Computed values

formula	space group	system	method	remark	result	experiment
AsGaIn2Sb2	P3m1, #156	Al_In center (next to 3 As and 1 Sb), 1 of 8 replaced	PET-OMat-S (machine-learned potential)	-	ΔE_sub -0.1 eV	-
ordered Sc0.5Al0.5N	R3m, #160	neutral F_i center, 28 atoms per supercell	PW91	-	net spin magnetic moment per cell 1 μB; largest atomic spin magnetic moment 0.138 μB	-
HfZrO4	P21/m	(010) surface, 5.4 Å film	DFT-PBEsol	-	E_vac − E_VBM 5.8 eV	-
HfWN2	P-6m2	O substituting for N, 12.5% O	LAK	-	near-Fermi-level density of states (DOS, window half-width ≈ 0.4 eV) 0.259 states/eV per atom	-
ordered Ta0.5Nb0.5C(11-20) surface	P-6m2, #187	7.4 Å thick film	DFT-PBE	-	near-Fermi-level density of states (DOS, window half-width ≈ 0.2 eV) 0.538 states/eV per atom	-
Ni(110) surface	Fm-3m, #225	3.7 Å thick film	DFT-PBE	-	work function Φ 4.4 eV	work function = 5.04 eV (fcc, single crystal, (110) face, photoemission)
CuNi(100) surface	C2/m, #12	8.1 Å thick film	vdW-DF-C09	doubtful: it includes the strain energy of another functional's geometry	surface energy σ 2.4 J m-2	-
fluorite-type In2Pt(111) surface	-	7.5 Å thick film	DFT-PBE	-	surface energy σ 0.7 J m-2	-
α-SSn	-	2D sheet, 1L	rVV10	-	E_vac − E_VBM 4.8 eV	SSn (Pnma): ionisation energy = 4.71 eV (single crystal, 300 K, XPS)
AsBeGeP	Pm, #6	neutral V_P center (next to 3 Be and 1 Ge), 32 atoms per supercell	rSCAN	-	near-Fermi-level density of states (DOS, window half-width ≈ 0.4 eV) 0.115 states/eV per atom	-
ordered Hf0.25Zr0.5Ti0.25O2	I-4, #82	neutral V_Zr center (4-fold site), 24 atoms per supercell	HSE03	-	calculated maximum gap around the Fermi energy 4.769 eV; calculated HOMO-LUMO gap 4.769 eV	-
ordered GaTe0.25Se0.25S0.5	Pm, #6	-	DFT (LDA)	doubtful: it relaxed to a cell whose proportions differ from the given one's by over 8%	direction-averaged hole mass mh (harmonic mean) 0.531 m0; VRH shear modulus G 10.62 GPa; VRH Young's modulus 28.25 GPa; highest zone-center phonon frequency of the computed cell 371.9 cm⁻¹; Voigt-Reuss-Hill Poisson ratio ν_VRH 0.330; longitudinal acoustic velocity (polycrystalline average) 3.005 km/s	-
S2SeZn3(100) surface	Imm2, #44	5.7 Å thick film	DFT (LDA)	-	electron affinity (EA) 4.0 eV	-
In9KNi2	P6/mmm, #191	-	MACE-MPA-0 (machine-learned potential)	-	formation energy from the elements -0.1 eV/atom	-
GeSiO4	Pc	(010) surface, 21.2 Å film	DFT-PBEsol	-	surface energy σ 1.5 J m-2	-
ordered Ga0.5Al0.5As(010) surface	Cm, #8	4.0 Å thick film	PET-MAD-S 1.6 (machine-learned potential)	-	surface energy σ 0.6 J m-2	-
S2W	-	Te_S center in a sheet, 1 of 24 replaced	DFT-PBE	doubtful	electron affinity (EA) 3.8 eV	-
Ga2AlPAs2	P3m1	-	HSE06@PBE	-	calculated minimum direct band gap 1.543 eV	-
PbS2Sn(100) surface	C2/m, #12	8.2 Å thick film	PET-OMat-S (machine-learned potential)	-	surface energy σ 0.2 J m-2	-
Ge2Th(110) surface	I4_1/amd, #141	7.1 Å thick film	DFT (r2SCAN)	-	surface energy σ 0.9 J m-2	-
ordered Sn0.75Si0.25S2	C2/m, #12	-	MACE-MPA-0+D3(BJ) (machine-learned potential)	-	lowest zone-center optical phonon frequency (negative if imaginary) 66.92 cm⁻¹	-
AlGaO3	R32, #155	-	HSE06@PBE	-	calculated electronic band gap 5.5 eV	AlGaO3 (alloy, R-3c): band gap = 6.45 eV (film, XPS energy-loss onset)
Ge2N4Si(010) surface	P2_1/m, #11	6.0 Å thick film	DFT (LDA)	-	E_vac − E_VBM 6.5 eV	-
zircon-type GeO4Th	-	-	MACE-MPA-0 (machine-learned potential)	-	B0 149 GPa	bulk modulus = 166 GPa (zircon, powder, 298 K, 3rd order Birch-Murnaghan fit, high-pressure X-ray diffraction)